DFT results

## Ga2MnLa [P4/mmm, tetragonal], biaxially strained by -1.2% in the (001) plane
MACE-MPA-0 (machine-learned potential) results
cell volume per atom: 19.9 Å³ per atom

## TaCuS3 [Pnma, orthorhombic], biaxially strained by +1% in the (001) plane
DFT (PBEsol) results
cell volume per atom: 19.2 Å³ per atom
experiment: unstrained TaCuS3 (Pnma): volume 19.80 Å³/atom (diffraction)

## Al6TaTi [Cmmm, orthorhombic], biaxially strained by -1% in the (001) plane
EAM (force field) results
remark: doubtful: it relaxed to a cell whose proportions differ from the given one's by over 8%
cell volume per atom: 16.6 Å³ per atom

## InGaO3 [I4/mcm], at 5 GPa
DFT (PBEsol) results
cell volume per atom: 10.5 Å³ per atom
experiment: InGaO3 (P63/mmc) at ambient pressure: volume 11.42 Å³/atom (diffraction)

## Sn3HfS8 [P2/m, monoclinic], biaxially strained by +1% in the (001) plane
PBE+D3(BJ) results
cell volume per atom: 22.7 Å³ per atom

## SnZnO2 [P4mm, tetragonal], at a pressure of 1.5 GPa
rev-vdW-DF2 results
cell volume per atom: 16.1 Å³ per atom

## LiInO [P4/mmm, tetragonal]
WC results
cell volume per atom: 13.5 Å³ per atom

## iron hemiboride [I4/mcm, tetragonal]
DFT (PBEsol) results
cell volume per atom: 8.6 Å³ per atom
experiment: volume 9.24 Å³/atom (diffraction)

## elpasolite cesium lanthanum lithium bromide
DFT-LDA results
cell volume per atom: 32.7 Å³ per atom

## Sr2LaTaO6 [Pmm2]
SevenNet-0 (machine-learned potential) results
cell volume per atom: 17.9 Å³ per atom

## ScLuSi2O7 [C2/c, monoclinic], C2-ordered, unlike-pair fraction 33%
r2SCAN meta-GGA results
cell volume per atom: 12.1 Å³ per atom

## SiGe [P3m1], +1.2% biaxial strain in the (0001) plane
Tersoff (force field) results
cell volume per atom: 21.7 Å³ per atom

## W2BiTlO6 [Pmm2, orthorhombic]
DFT (PBEsol) results
cell volume per atom: 12.9 Å³ per atom

## rutile TaO2 [P42/mnm]
MACE-MPA-0 (machine-learned potential) results
cell volume per atom: 12.0 Å³ per atom
experiment: TaO2 (I41/a): volume 11.31 Å³/atom (diffraction)

## SnHfZn2O6 [R3, rhombohedral]
DFT (PBEsol) results
cell volume per atom: 11.4 Å³ per atom

## Mo3Ru3Co [R3m], +1.5% biaxial strain in the (0001) plane
DFT (PBEsol) results
cell volume per atom: 14.1 Å³ per atom

## Ti2WNbO8 [Pm, monoclinic]
DFT-LDA results
cell volume per atom: 10.6 Å³ per atom

## indium orthophosphate [Pnma, orthorhombic], [010] axis strained uniaxially by -1.2%
DFT (PBEsol) results
cell volume per atom: 12.4 Å³ per atom
experiment: unstrained InPO4 (Cmcm): volume 11.75 Å³/atom (diffraction)

## ZrHfC2 [R-3m, rhombohedral]
MACE-MPA-0 (machine-learned potential) results
cell volume per atom: 12.9 Å³ per atom

## Sn5Ge3O8 [Imm2, orthorhombic], biaxially strained by +1.5% in the (001) plane
rVV10 results
cell volume per atom: 17.7 Å³ per atom

## Pb3C2Ge [I-4m2, tetragonal]
DFT-LDA results
cell volume per atom: 20.4 Å³ per atom

## Nb2Se5 [I4/mmm, tetragonal]
MACE-MPA-0 (machine-learned potential) results
cell volume per atom: 40.6 Å³ per atom

## Fe5Mo2W3P6 [Cm, monoclinic]
DFT (PBE) results
cell volume per atom: 13.0 Å³ per atom

## Al2InSc2N5 [Imm2, orthorhombic], Imm2-ordered, unlike-pair fraction 68%
PET-OMat-S (machine-learned potential) results
cell volume per atom: 10.7 Å³ per atom